First-principles data

With LDA, we obtain for anatase-type zirconia a calculated smallest direct gap of 4.075 eV. As measured, ZrO2 (monoclinic, P21/c) has a smallest direct gap of 5.3 eV (electron energy loss spectroscopy). With GGA-PBEsol, we obtain for Co4NbTi [No. 216] ((110) plane strained biaxially by +3%, remaining dimensions unchanged) a density of states within about 0.2 eV of the Fermi level of 1.637 states/eV per atom, an energy relative to the unstrained cell of 34.80 meV/atom and a mean in-plane stress, positive in tension of 14.80 GPa. With GGA-PBEsol, we obtain for LiNbO3 (lithium niobate) [No. 12] (remark: doubtful) a mean electron mass of 1.37 m_e. With WC, we obtain for a 2D sheet of InCl (indium(I) chloride) a mean electron mass of 0.34 m_e. With PBE0+D3(BJ)-ATM, we obtain for AlScGa2O6 [No. 1] a calculated band gap of 5.63 eV. Calculations on AuScP [No. 189] with GGA-PBE yield a density of states within about 0.2 eV of the Fermi level of 0.863 states/eV per atom. Calculations on 3R-lithium titanium disulfide [No. 166] with GGA-PBE yield a volume of 16.0 Å³/atom. In the lab, LiTiS2 (P-3m1) shows a volume of 16.03 Å³/atom (diffraction). Calculations on SnSiWO6 [No. 146] with rev-vdW-DF2 yield a volume of 13.1 Å³/atom.